First-principles data

As measured, unstrained GeO2 (P42/mnm) has a volume of 9.26 Å³/atom (diffraction). At the SevenNet-l3i5 (machine-learned potential) level, argutite (GeO2) (uniaxial [100] strain of -1.6%) shows a volume of 9.7 Å³/atom.